Calculated properties

compound	symmetry	case	observed	method	remark	result
ZnO	-	-	volume = 11.90 Å³/atom (298 K, diffraction)	PBE+D3(BJ)	-	V/N 12.1 Å³ per atom
orthorhombic PbMg2SeTe2	#44	uniaxially strained by -1% along [010]	-	SevenNet-l3i5 (machine-learned potential)	-	V/N 36.4 Å³ per atom
Ba3Ti2SnO9	Pmm2	-	-	r²SCAN	doubtful: it includes the strain energy of another functional's geometry	enthalpy of formation -3.13 eV atom⁻¹
orthorhombic MoCo2B4	#71	-	-	LDA	-	average DOS within approximately ±0.2 eV of the Fermi level 0.274 states/eV per atom
GaAl2PAs2	P3m1	-1.5% uniaxial strain along [0001]	-	PET-MAD-S 1.6 (machine-learned potential)	-	V/N 21.8 Å³ per atom
hexagonal InAlO3	#194	at the lattice parameters of InGaO3	-	PET-MAD-S 1.6 (machine-learned potential)	-	Voigt–Reuss–Hill shear modulus 91.58 GPa; VRH Young's modulus 230.9 GPa; single-crystal elastic constant C11 264.7 GPa; single-crystal elastic constant C12 107.1 GPa; single-crystal elastic constant C13 108.8 GPa; single-crystal elastic constant C33 270.0 GPa
rhombohedral CdSnO3	#155	+1.6% biaxial (11-20) strain at constant perpendicular cell length	-	PBEsol	doubtful	hole effective mass (harmonic mean over directions) 1.687 m₀; total energy per atom referenced to zero strain 6.022 meV atom⁻¹
SrCdBiF	P4/nmm	-	-	PBEsol	-	hole effective mass (harmonic mean over directions) 0.349 m₀